Compound & Symmetry & Method & Result & measured \\
\hline
C$_2$SZr$_3$ & P6$_3$/mmc, No. 194 & r2SCAN meta-GGA & electron-phonon resistivity at 300 K 19.1 μΩ·cm & - \\
MgLa2TiO6 & P21/c & DFT (PBEsol) & atomic volume 12.0 Å3/atom & volume 12.10 Å³/atom (diffraction) \\